Fe3O4 (P2/m): theory against experiment

Volume. Calculations give 10.9 Å³/atom with r2SCAN+U. In the lab it is 10.55 Å³/atom (diffraction).